When indium niobate (C2/m, #12) is calculated with r²SCAN, the total magnetic moment per atom is 0.00 μB/atom.

We ran r²SCAN, against HSE06's band edges on Sr on In's site in AgInS2 (Pna21) and found that its donor ionization energy is 1.20 eV, its acceptor level above the VBM is 0.41 eV and its distance of the deepest charge transition level from the closer band edge is 0.41 eV.

We ran r²SCAN+rVV10 on HfIn2S3 (P2_1/m, #11) and found that its formation enthalpy is -1.11 eV per atom.

We ran GGA-PBEsol on PtTi6Sb (Pm-3, #200) and found that its total magnetic moment per atom is 0.00 μB/atom.

When a neutral vacancy on the O sublattice in Ni6La12O25 (C222, #21) is calculated with r²SCAN, the vacancy-induced change in total magnetic moment is 4.15 μB.

When the (111) surface of Ta3Al3C (Fd-3m) is calculated with r²SCAN, the r²SCAN adsorption energy of F is -2.123 eV.

We ran r²SCAN+rVV10 on AuScSi (P-6m2, #187) and found that its total magnetic moment per atom is 0.00 μB/atom.

When FeTaGe (P-62m, #189) is calculated with r²SCAN, the atomic volume is 14.4 Å3/atom.

When the ordered Ta0.75Nb0.25C (201) surface (Cmmm, #65) is calculated with r²SCAN, the WF is 3.57 eV.

When AlCdAgTe3 (Cm, #8) is calculated with HSE06+D3, the computed minimum vertical gap between the valence and conduction bands is 1.46 eV, the computed SOC-corrected band gap is 1.33 eV, the density ρ is 5.69 g/cm3 and the energy above the convex hull of competing phases is 23 meV atom⁻¹.

When Ge3AsP2 (C2/m, #12) is calculated with HSE, the computed band-gap energy is 1.09 eV.

When SnMgAg2Te4 (I-4, #82) is calculated with HSE, the computed minimum vertical gap between the valence and conduction bands is 1.09 eV.

When V72LiGe23N24 (Fmm2, #42) is calculated with r²SCAN (remark: the magnetic order is undecided), the total magnetic moment per atom is 0.01 μB/atom.

We ran r²SCAN on the Cu3Ca2 (010) surface (Cmce, #64) and found that its DFT-r2SCAN H2O adsorption energy is -0.85 eV, its DFT-r2SCAN NH3 adsorption energy is -0.79 eV and its E_ads(H2O) − E_ads(NH3) (r2SCAN) is -0.061 eV.

When the (110) surface of ThTi2O6 (C2/m) is calculated with r²SCAN, the E_surf is 0.85 J/m2.

We ran r²SCAN on LN-type zinc metatitanate and found that its atomic volume is 10.3 Å3/atom.

In the lab, BiCsSiS4 (P21/c) shows a volume of 27.98 Å³/atom (153 K, diffraction). When BiCsSiS4 (P2_1/c, #14) is calculated with r²SCAN, the atomic volume is 29.2 Å3/atom.

When SnHgTl2Te4 (I-42m, #121) is calculated with HSE, the valence band complexity factor Nv*K* from HSE06 is 1.3, the smallest principal hole effective mass (HSE06) is 0.39 m0, the HSE06 hole effective mass along the heaviest direction is 1.81 m0, the minimum same-k energy spacing between the topmost valence band and the next near the valence band maximum in HSE06 is 0.41 eV, the assured hole Fermi surface complexity factor (HSE06) is 1.3 and the assured m*_DOS,h (HSE06) is 0.63 m0.

When tricopper silicide (P6_3/mmc, #194) is calculated with r²SCAN, the density ρ is 7.78 g/cm3, the energy above the convex hull of competing phases is 24 meV atom⁻¹ and the electronic density of states at the Fermi level N(EF) is 0.25 per eV per atom.

When karrooite (magnesium dititanate) (Cmcm, #63) is calculated with r²SCAN, the total magnetic moment per atom is 0.00 μB/atom.

When Ta2HfN (P4/nmm, #129) is calculated with DFT-LDA, the bulk elastic modulus is 240 GPa.

In the lab, Cd0.2Zn0.8S (alloy, F-43m) shows a band gap of 3.25 eV (film, 190 nm, optical absorption). When ordered Cd0.2Zn0.8S (P6_3mc, #186) is calculated with r²SCAN, the computed band-gap energy is 2.15 eV.

When the (01-1) surface of Ca7CrV8O16 (P1) is calculated with r²SCAN, the E_surf is 0.99 J/m2.

When K2TeS3 (Pnma) is calculated with r²SCAN+rVV10, the total magnetic moment per atom is 0.00 μB/atom.